## KAlS2 (I-4m2)
LDA results
remark: doubtful: it includes the strain energy of another functional's geometry
enthalpy of formation: -1.36 eV per atom

## Ba3CaH4N4 (I4mm)
TASK results
remark: doubtful
harmonic mean of the directional hole effective masses: 1.004 m_0

## caesium trifluoride (R-3m)
PBEsol results
volume: 18.8 Å^3/atom

## AsGa4N2P (I-42m)
r2SCAN results
lattice parameter along the a axis: 5.044 Å
lattice constant c: 10.02 Å
density: 5.379 g/cm^3
⟨d_NN⟩: 2.120 Å
average distance between Ga and its 4 nearest neighbours: 2.188 Å

## HfPdCuGa (F-43m)
r2SCAN results
average DOS within approximately ±0.2 eV of the Fermi level: 0.335 states/eV per atom
mean magnitude of the group velocity on the Fermi surface: 5.478 10⁵ m/s
Drude ħω_p (rms average over x, y and z): 4.236 eV
ρ × λ (directional average): 15.97 10⁻¹⁶ Ω m²

## ordered Cs1.25Rb0.75Te (Pm)
SCAN+rVV10 results
remark: doubtful
harmonic mean of the directional hole effective masses: 1.385 m_0

## Fe2InTi (Fm-3m)
PBEsol results
volume: 13.4 Å^3/atom

## C3HfTi2 (P-3m1)
optPBE-vdW results
volume: 13.2 Å^3/atom

## Sr4BaS5 (I4/mmm), on the lattice of Sr4PbS5
DD-RSH-CAM results
calculated band gap: 3.93 eV

## nickel(II) tungstate (P2/c)
HISS results
remark: not the ground state
volume: 10.6 Å^3/atom
experimental value: volume = 10.65 Å³/atom (diffraction)

## Mn3Pb (P4mm)
HSE06 results
volume: 19.7 Å^3/atom

## MoPt2-type Pt2W, at 12 GPa
PBEsol results
average DOS within approximately ±0.2 eV of the Fermi level: 0.524 states/eV per atom
mean magnitude of the group velocity on the Fermi surface: 5.965 10⁵ m/s

## V2MoN3 (R32)
vdW-DF-cx results
remark: doubtful: it includes the strain energy of another functional's geometry
enthalpy of formation: -1.41 eV per atom

## IrTi (Cmmm)
optB86b-vdW results
remark: without LO-TO splitting
top zone-centre optical mode: 300 cm^-1

## WZr (Fd-3m)
HSE06 results
softest optical mode frequency at q = 0 (negative if unstable): 124.4 cm^-1

## AsF6LiRb2 (Fm-3m)
PBEsol results
calculated smallest direct gap: 4.865 eV

## CHfN3Nb3 (P3m1)
r2SCAN-L results
remark: doubtful: it includes the strain energy of another functional's geometry
enthalpy of formation: -1.25 eV per atom

## Co2Ge2La (I4/mmm)
HSE06 results
softest optical mode frequency at q = 0 (negative if unstable): 135.1 cm^-1

## CaSc2Te3 (P-3m1)
r2SCAN+rVV10 results
average DOS within approximately ±0.2 eV of the Fermi level: 0.447 states/eV per atom

## AlPt2Ta (Pmm2)
MS2 results
average DOS within approximately ±0.2 eV of the Fermi level: 0.431 states/eV per atom
mean magnitude of the group velocity on the Fermi surface: 4.771 10⁵ m/s

## CdMgTe4Zn2 (P-4m2)
HSE06 results
remark: doubtful: it includes the strain energy of another functional's geometry
enthalpy of formation: -0.70 eV per atom

## Li2O4RbV (I-42m)
PET-MAD-S 1.6 (machine-learned potential) results
elastic tensor component C44: 15.20 GPa
ν_H: 0.325
polycrystalline longitudinal sound velocity: 5.028 km s⁻¹
polycrystalline transverse sound velocity: 2.558 km s⁻¹
Debye temperature Θ_D from the average sound velocity: 359.9 K

## BaCaZn2Ge2 (P-3m1)
r2SCAN results
remark: doubtful
electron-phonon resistivity at 300 K: 118.3 μΩ cm

## Ag3Sb (Pmmn), (010) in-plane biaxial strain of +0.75%
LDA (VWN) results
average DOS within approximately ±0.2 eV of the Fermi level: 0.242 states/eV per atom

## IrNi4 (I4/m)
PBEsol results
remark: without LO-TO splitting
top zone-centre optical mode: 270 cm^-1

## FrCsAt2 (P4/mmm), -0.8% biaxial strain in the (001) plane
r2SCAN results
volume: 53.3 Å^3/atom

## Cl2F2KTi (P4/mmm)
r2SCAN+rVV10 results
average DOS within approximately ±0.2 eV of the Fermi level: 0.354 states/eV per atom
spin polarization near E_F: 100 %
largest local spin magnetic moment μ_spin: 0.903 Bohr magnetons

## CdMg2Te4Zn (Amm2)
PET-OMAD-S+D3(BJ) (machine-learned potential) results
volume: 30.9 Å^3/atom

## As3Ga2In4P3 (P3m1), at 2 GPa
PET-OMat-S (machine-learned potential) results
softest optical mode frequency at q = 0 (negative if unstable): 30.68 cm^-1

## Pb2MgSn3Se6 (C2/m)
PBEsol results
remark: doubtful
harmonic mean of the directional hole effective masses: 0.207 m_0

## titanium trisulphide (Cmcm), (010) in-plane biaxial strain of +1.5%
PBEsol+DMFT results
maximum long-time d-shell magnetic moment in the paramagnetic phase: 0.027 Bohr magnetons
maximum equal-time d-shell moment: 1.481 Bohr magnetons

## ordered Ge1.5Si1.5C (Pmm2)
r2SCAN results
softest optical mode frequency at q = 0 (negative if unstable): 96.59 cm^-1